Simulation summary

[r2SCAN+rVV10] gamma′-GaNi3: C12 = 172.6 GPa, C44 = 136.3 GPa, largest atomic spin magnetic moment = 0.341 Bohr magnetons, Poisson's ratio (Voigt–Reuss–Hill average) = 0.307, longitudinal wave velocity of the polycrystalline aggregate = 5.948 km s⁻¹, transverse acoustic velocity vT in polycrystalline form = 3.141 km s⁻¹; vs lab value: C12 123.2 GPa (rectangular parallelepiped resonance), C44 107.5 GPa (rectangular parallelepiped resonance)
[PET-OMAD-S (machine-learned potential)] orthorhombic NiGe (Pnma), +0.75% biaxial strain in the (001) plane: strain energy = 0.989 meV atom⁻¹, direction-averaged in-plane stress σip (positive for tension) = 1.590 GPa
[PBE] CdZnIn4O8 (F-43m): calculated lowest direct band-gap energy E_dir = 1.223 eV
[MS2] MnP-type NiSi, pressurized to 8 GPa: density of states within about 0.2 eV of the Fermi energy = 0.246 states/eV per atom
[rSCAN] Mo1 N2 Ta1 (P63/mmc): E_f = -0.82 eV atom⁻¹
[PBE] La1 Li1 P2 Pb1 (Pmmm): E_f = -0.73 eV atom⁻¹
[PBEsol] delafossite AgCrO2 (R-3m): theoretical density = 6.528 g/cm^3, mean distance to the closest neighbouring atom = 2.151 Å, length of lattice vector a = 2.846 Å, lattice parameter c = 20.87 Å, average Ag-site bond length (6 nearest neighbors) = 2.846 Å; vs lab value: density 6850 kg/m³, a = 2.984, c = 18.511 Å
[SevenNet-0 (machine-learned potential)] NbZr2TiSi4 (Pm): Hill-averaged shear modulus GH = 61.30 GPa, Young's modulus (Voigt–Reuss–Hill average) = 161.8 GPa
[LDA] grattarolaite (Fe3PO7) (R3m), +2.4% biaxial strain in the (0001) plane, other dimensions held (remark: not the ground state): magnetization M = 1.36 μ_B/atom
[vdW-DF-C09] Al4HfZrC5 (R3m) (remark: doubtful: it includes the strain energy of another functional's geometry): E_f = -0.45 eV atom⁻¹
[LDA] Ag1 Au2 In1 (P-6m2), pressurized to 0.5 GPa: volume = 20.4 Å³/atom
[PBE] N5 Nb3 Ta2 (Cm), under biaxial strain of +1% in the (001) plane: volume = 11.1 Å³/atom
[r²SCAN] Al4 As1 Ga4 N7 (Pm), pressurized to 4.5 GPa: density of states within about 0.4 eV of the Fermi energy = 0.048 states/eV per atom
[r²SCAN] HfMo2 (Fd-3m), -0.5% uniaxial strain along [110]: volume = 17.9 Å³/atom; vs lab value: unstrained HfMo2 (Fd-3m): volume 18.13 Å³/atom (diffraction)
[r²SCAN] C3 Nb2 Ta1 (Immm), uniaxially strained by -0.75% along [001]: density of states within about 0.2 eV of the Fermi energy = 0.320 states/eV per atom, strain energy = 0.986 meV atom⁻¹, σ_uniaxial (tensile > 0) = -3.833 GPa
[PBE] BaPbTi2O6 (I4mm) (remark: doubtful): lattice parameter c = 9.287 Å
[PET-OMat-S (machine-learned potential)] As1 Ti1 (Fm-3m): E_f = -0.82 eV atom⁻¹; vs lab value: As1 Ti1 (P63/mmc): formation enthalpy -149.7 kJ/mol
[r²SCAN] C2 Si1 Sn1 (P3m1): bulk modulus B = 173 GPa
[PBE] Al1 Bi2 Ga1 (P3m1): density of states within about 0.2 eV of the Fermi energy = 0.035 states/eV per atom
[PBE] Pt1 S2 Se2 Zr1 (Pm): harmonic mean of the directional hole effective masses = 0.649 m_0
[HSE06@PBE] beta-Si3N4, under biaxial strain of +0.5% in the (0001) plane: calculated Eg = 5.80 eV; vs lab value: unstrained Si3N4 (amorphous): band gap 4.8 eV (photoelectron spectroscopy)
[PBE+D3(BJ)] CsCl-type CsH: CBM effective mass = 0.39 m_0
[PET-OMat-S (machine-learned potential)] Ca1 O6 Sr1 Ti1 Zr1 (P4/n), uniaxially strained by -1.2% along [110]: strain energy = 1.447 meV atom⁻¹, σ_uniaxial (tensile > 0) = -3.013 GPa
[r²SCAN] Ge1 Si1 (R3m), under biaxial strain of +1% in the (0001) plane (remark: without LO-TO splitting): top zone-centre optical mode = 458 cm⁻¹; vs lab value: Si0.5Ge0.5 (diamond-type random alloy, Fd-3m): highest zone-centre phonon 490 cm⁻¹ (film, 300 K, Raman scattering)